formula	symmetry	case	method	remark	result	experiment
Cu2HgSnS4	I-42m	-2% uniaxial strain along [110]	PET-OMat-S (machine-learned potential)	-	E_strain 1.951 meV/atom; longitudinal stress in uniaxial tension (+) or compression (−) -1.446 GPa	-
orthorhombic CdBe₃Te₄	Pmm2	-	PET-OMat-S (machine-learned potential)	without LO-TO splitting	highest optical phonon frequency at Γ 490 cm^-1	-
orthorhombic HfSiGe₂O₈	Cmmm	-	r2SCAN+SOC	-	effective mass of electrons 0.36 mₑ	-
2H-WSe₂	P6₃/mmc	uniaxially strained by -3% along [112̄0]	r2SCAN+D3(BJ)	-	minimum optical phonon frequency ω_min at the Γ point (imaginary modes negative) 22.31 cm^-1; directionally averaged lattice thermal conductivity κ_L at 300 K 41.46 W/m-K; lattice thermal conductivity perpendicular to the c axis at 300 K 60.92 W/m-K; c-axis lattice thermal conductivity at 300 K 2.546 W/m-K; average lattice thermal conductivity of the isotopically pure crystal at 300 K 45.06 W/m-K	unstrained WSe2 (P63/mmc): thermal conductivity = 2.2 W/(m K) (along c, 295 K, time-domain thermoreflectance), thermal conductivity = 40 W/(m K) (in the basal plane, 295 K, time-domain thermoreflectance), thermal conductivity = 2.45 W/(m K) (along c, 295 K, time-domain thermoreflectance)
Ge5C	P3m1	-	DFT-r2SCAN	doubtful	phonon resistivity ρ_ph perpendicular to c at T = 300 K 46.64 μΩ-cm; e-ph resistivity at 300 K (I ∥ c) 367.8 μΩ-cm; total EPC strength λ 0.144; mean free path l_e of conduction electrons at 300 K 20.62 nm	-
Sr2SnO4	P21/m	at 4 GPa	rSCAN	-	computed band gap 3.21 eV	Sr2SnO4 (Cmce) at ambient pressure: optical gap = 4.6 eV (roughly, at an unstated temperature, by optical absorption)
rhombohedral KRhF₆	R3̄	10 GPa	DFT-r2SCAN	-	minimum optical phonon frequency ω_min at the Γ point (imaginary modes negative) -389.3 cm^-1	-
rhombohedral Na₂InSbI₆	R3	-	PET-OMAD-S (machine-learned potential)	-	minimum optical phonon frequency ω_min at the Γ point (imaginary modes negative) 26.14 cm^-1	-
BaMn2Sb2	I4/mmm	+1% uniaxial strain along [100]	MS-B86bl	not the ground state	DOS within ~0.2 eV of E_F 0.733 states/eV per atom; spin polarisation near the Fermi level -35.97 %; maximum spin magnetic moment on a single atom 3.760 μB	BaMn2Sb2 (I4/mmm): ordered moment = 3.83 μB (for Mn, at 6 K, by neutron diffraction, on a single crystal)
cubic Zn₃SnO	Pm3̄m	-	DFT-PBEsol	-	volume 15.5 Å³ per atom	-
monoclinic LaBS₃	C2/m	-	DFT-PBEsol	-	volume 18.8 Å³ per atom	-
cubic VW	Pm3̄m	-	PBEsol+SOC	-	DOS within ~0.4 eV of E_F 0.893 states/eV per atom	-
tetragonal TiTa₂W₃	P4/mmm	-	DFT-r2SCAN	-	minimum optical phonon frequency ω_min at the Γ point (imaginary modes negative) 61.91 cm^-1	-
wurtzite GaAs	-	-	GW (G₀W₀@HSE06)	-	computed band gap 1.61 eV	GaAs (zincblende, F-43m): band gap = 1.4 eV
monoclinic HfMoTi₂Si₄	Pm	-	DFT-r2SCAN	-	DOS within ~0.2 eV of E_F 0.489 states/eV per atom	-
monoclinic HfMoGe₄	C2/m	-	HISS	-	DOS within ~0.2 eV of E_F 0.236 states/eV per atom	-
In2ZrN2	R-3m	-	rVV10	-	elastic stiffness constant C13 10.92 GPa; elastic stiffness constant C33 41.46 GPa; elastic stiffness constant C44 6.88 GPa; Poisson's ratio (Voigt–Reuss–Hill average) 0.295	-
MgPb3SnS5	R3m	-	DFT-r2SCAN	without LO-TO splitting	highest optical phonon frequency at Γ 283 cm^-1	-
MgIn2ZnF6	Fm-3m	-	SevenNet-l3i5 (machine-learned potential)	-	volume 14.5 Å³ per atom	-
orthorhombic Nb₂PtAl₃	Cmmm	(001) plane strained biaxially by +2%, remaining dimensions unchanged	PET-OMAD-S (machine-learned potential)	without LO-TO splitting	highest optical phonon frequency at Γ 334 cm^-1	-
trigonal IrTeCl	P3m1	-	r2SCAN+rVV10	-	volume 23.9 Å³ per atom	-
trigonal Pb₂ZnSSe₂	P3̄m1	-	r2SCAN+rVV10	doubtful: the gap is so narrow that the bands may be crossed or inverted	computed band gap 0.12 eV	-
chalcopyrite CuGaTe₂	I4̄2d	uniaxially strained by +1% along [100]	HISS+SOC	-	computed direct gap E_g,dir 1.531 eV; E_strain 0.442 meV/atom; longitudinal stress in uniaxial tension (+) or compression (−) 0.521 GPa	CuGaTe2 (I-42d): band gap = 1.24 eV (300 K, p-type)
HfOHI	R-3m	-	HSE06+D3(BJ)	-	effective mass of electrons 0.69 mₑ	-
Cu2CdSiS4	Pmn21	-	DFT-r2SCAN	-	unit cell dimension a 7.611 Å; b-axis lattice constant 6.440 Å; lattice constant c 6.239 Å; density 4.299 g cm⁻³; mean distance to the closest neighbouring atom 2.230 Å; minimum distance from Cu to its nearest neighbors 2.292 Å	a = 7.609, b = 6.481, c = 6.249 Å (single crystal, 296 K, single-crystal XRD, on the paper's own axes), density = 4.258 g/cm³ (wurtz-stannite, 300 K, X-ray)
orthorhombic Mg₂PtO₄	Cmmm	-	SG4	without LO-TO splitting	highest optical phonon frequency at Γ 589 cm^-1	-
orthorhombic SnSi₅	Imm2	uniaxially strained by -3% along [001]	DFT-r2SCAN	-	computed direct gap E_g,dir 0.728 eV	-
trigonal V₃Mo₃Al₂C₄	P3̄m1	-	DFT-PBEsol	-	B_0 217 GPa	-
CdN6	C2	-	DFT-r2SCAN	-	volume 14.3 Å³ per atom	-
rhombohedral ordered Ba₀.₂₅Ca₀.₇₅Sn₂	R32	-	HISS	-	computed band gap 0.00 eV	-
trigonal ordered PtSe₁.₅Te₀.₅	P3m1	uniaxially strained by +2% along [11̄00]	r2SCAN+D3(BJ)	without LO-TO splitting	highest optical phonon frequency at Γ 220 cm^-1	-
tetragonal ScHfAu₄	P4/mmm	-	r2SCAN+SOC	-	computed band gap 0.00 eV	-